compound & symmetry & system & measured & method & volume [Å³/atom] \\
\hline
monoclinic In3GaSe3S & Cm, monoclinic & - & - & rVV10 & 28.6 \\
rhombohedral In3Ga4P6As & R3m, rhombohedral & - & - & GFN1-xTB (tight binding) & 23.9 \\
orthorhombic SiO2 & C2221, orthorhombic & uniaxial [001] strain of +1.5% & unstrained SiO2 (C2221): volume 15.08 Å³/atom (diffraction) & r2SCAN & 15.1 \\
monoclinic Li5H4F & C2/m, monoclinic & - & - & SevenNet-l3i5 (machine-learned potential) & 8.1 \\